{"compound": "monoclinic In2Ge2O7", "system": "uniaxially strained by -2% along [010]", "method": "HSE06@PBE", "calculated minimum direct energy gap [eV]": 3.810, "observed": "unstrained In2Ge2O7 (C2/m): band gap 4.43 eV"}
{"compound": "MoAg", "space_group": "Cmmm", "system": "uniaxially strained by +1.5% along [100]", "method": "AM05", "DOS near E_F (about ±0.2 eV) [states/eV per atom]": 0.677, "mean magnitude of the group velocity on the Fermi surface [10⁵ m/s]": 5.644, "E_strained − E_unstrained [meV atom⁻¹]": 0.623, "stress along the uniaxial loading direction (positive for tension) [GPa]": 0.618}
{"compound": "PbSi5N8", "space_group": "Pm", "method": "DFT (PBEsol)", "ρ [g/cm³]": 4.783, "mean nearest-neighbor separation [Å]": 1.764, "cell parameter a [Å]": 7.666, "b-axis lattice constant [Å]": 2.998, "c lattice constant [Å]": 7.877, "∠(a, c) of the conventional cell [degrees]": 118.2}
{"compound": "PdNiSi2", "space_group": "P21/m", "system": "+0.75% biaxial strain in the (001) plane", "method": "PET-OMat-S (machine-learned potential)", "mean atomic volume [Å³ per atom]": 13.8}
{"compound": "ordered ZnS0.875Te0.125", "space_group": "P3m1", "system": "uniaxially strained by +1.2% along [11-20]", "method": "HSE06@PBE", "calculated minimum direct energy gap [eV]": 0.939}
{"compound": "ordered Si0.5Sn0.5", "space_group": "Pm-3m", "method": "SCAN", "remark": "doubtful: it includes the strain energy of another functional's geometry", "total-energy difference E − E_P-3m1 [meV atom⁻¹]": 460.4}
{"compound": "TaNbC", "space_group": "P-3m1", "system": "(11-20) biaxial strain, ε = +0.75%", "method": "optB86b-vdW", "mean atomic volume [Å³ per atom]": 14.1}
{"compound": "GaBNSb", "space_group": "P-6m2", "method": "PBE+D3(BJ)", "formation energy from the elements [eV per atom]": 0.66}
{"compound": "NbV", "space_group": "Pm-3m", "system": "fixed NbW cell", "method": "rVV10", "net spin moment [μ_B/atom]": 0.00}
{"compound": "WAsO5", "space_group": "Pnma", "method": "DFT (PBEsol)", "ρ [g/cm³]": 5.266, "mean nearest-neighbor separation [Å]": 1.754, "cell parameter a [Å]": 11.40, "b-axis lattice constant [Å]": 5.567, "c lattice constant [Å]": 6.735, "mean distance between the arsenic site and the 4 closest atoms [Å]": 1.711}
{"compound": "YNbO4", "space_group": "P-4m2", "system": "at a pressure of 16 GPa", "method": "DFT (PBE)", "mean atomic volume [Å³ per atom]": 10.8, "observed": "YNbO4 (C2/c) at ambient pressure: volume 12.22 Å³/atom (diffraction)"}
{"compound": "Ti4Si3Ge", "space_group": "P2/m", "method": "DFT (PBEsol)", "mean atomic volume [Å³ per atom]": 14.6}
{"compound": "CsSrAl7Ge", "space_group": "P4mm", "method": "PET-OMat-S (machine-learned potential)", "remark": "without LO-TO splitting", "highest-frequency Γ mode without LO–TO splitting [cm^-1]": 317}
{"compound": "BaSnO2S", "space_group": "P4/mmm", "method": "DFT (PBEsol)", "remark": "doubtful", "DOS near E_F (about ±0.2 eV) [states/eV per atom]": 0.103}
{"compound": "NaBiHfTiO6", "space_group": "F-43m", "method": "r2SCAN meta-GGA", "mean atomic volume [Å³ per atom]": 12.5}
{"compound": "half-Heusler ScAuSn", "system": "uniaxially strained by +1.5% along [001]", "method": "r2SCAN meta-GGA", "mean atomic volume [Å³ per atom]": 22.6, "observed": "unstrained ScAuSn (F-43m): volume 22.04 Å³/atom (diffraction)"}